First-principles data

Formula; Space group; Case; Theory; Remark; Result; lab value
FeS2O6F2; C2; -; PBEsol+U+V; -; "d share of the valence-band top by PBEsol+U+V 5 %; mean U by linear response 8.17 eV; mean V to the ligands by linear response 1.36 eV"; -
BiNiO(AsO4); P-1; -; DFT-PBE; -; calculated band gap 1.45 eV; -
Ag2PbHg2O4; P4/nbm; -; r²SCAN+rVV10; -; net moment 0.00 μB per atom; -
PaAu2; P6/mmm; -; DFT-r2SCAN; -; "shear modulus 60 GPa; Young's modulus 158 GPa"; -
Mo2Ir3B4; Cmmm; no spin; DFT-r2SCAN; -; "density 13.54 g/cm³; cohesive energy 6.62 eV/atom; states at Fermi level 0.409 per eV per atom"; -
LiSn2P2; R-3m; -; DFT-r2SCAN; -; volume 22.3 Å³ per atom; -
MnFe2TiO6; R3; -; r²SCAN linear response; -; spin-wave stiffness by linear response 442 meV Å²; -
K2PtAs2; Cmcm; -; DFT-r2SCAN; -; volume 30.2 Å³ per atom; -
Fe3(PO4)2Cl3; P-1; -; r²SCAN+U; -; energy of formation -1.83 eV per atom; -
Cr2O3; Pccn; -; r²SCAN+U; -; "largest atomic moment 2.35 μB; magnetisation 0.00 T; lead of parallel spins over the best other order -44 meV per magnetic atom"; Cr2O3 (R-3c): ordered moment = 2.48 μB (for Cr, spherical neutron polarimetry)
AgMoF6; P4_2/mcm; -; r²SCAN+U; the magnetic order is undecided; net moment 0.12 μB per atom; -
NaFe2F6; P-31c; -; r²SCAN+U; -; calculated band gap 1.00 eV; -
CuP2O6; C2/c; -; DFT-PBEsol; the magnetic order is undecided; net moment 0.11 μB per atom; -
SrSnN2; P3m1; -; DFT-r2SCAN; -; energy of formation -0.23 eV per atom; -
Li10Fe9O19; P-1; -; r²SCAN+U; -; energy of formation -1.93 eV per atom; -
LiGdW2O8; P-1; -; r²SCAN+U; the magnetic order is undecided; net moment 0.58 μB per atom; -
Na2Ni3O6; C2/m; -; r²SCAN+rVV10; -; net moment 0.00 μB per atom; -
NiCoO2; P4/mmm; -; DFT-r2SCAN; -; "density 6.71 g/cm³; energy above competing phases 74 meV/atom; cohesive energy 4.88 eV/atom"; -
LiAl(CN2)2; Pbcn; -; DFT-r2SCAN; -; "density 2.39 g/cm³; energy above competing phases -3 meV/atom; cohesive energy 5.60 eV/atom"; -
Mn2Al2O5(OH)3; Pm; -; r²SCAN+rVV10; -; "largest atomic moment 3.22 μB; magnetisation 0.00 T; lead of parallel spins over the best other order -31 meV per magnetic atom"; -
ScCmO3; Pnma; -; DFT-HSE06; -; calculated least direct gap 5.80 eV; -
LiNbSe2; P31m; -; DFT-r2SCAN; -; volume 19.0 Å³ per atom; -
LiNi3H5; Cmcm; -; DFT-r2SCAN; -; energy of formation -0.14 eV per atom; -
KSc2F7; I4/mmm; -; DFT-r2SCAN; -; "density 3.37 g/cm³; cohesive energy 5.49 eV/atom"; -
MgPb5; Cmcm; -; DFT-r2SCAN; -; volume 31.7 Å³ per atom; -
hexagonal GeSb2Te4; R-3m; -; optB86b-vdW; -; net moment 0.00 μB per atom; -
LiFe2O3; P-1; -; DFT-HSE06; -; "calculated least direct gap 1.68 eV; density 5.06 g/cm³"; -
Mn2VO4; C2/c; -; r²SCAN+U; -; energy of formation -2.23 eV per atom; -
V2N3; Pnma; -; DFT-r2SCAN; -; net moment 0.14 μB per atom; -
NaCrH4; P2_1; -; DFT-HSE06; -; calculated band gap 1.94 eV; -
CsBiF4; P6_3/mmc; -; DFT-HSE06; -; net moment 0.00 μB per atom; -
Ti2ZnH2; I4/mmm; -; r²SCAN+D3; -; volume 10.2 Å³ per atom; -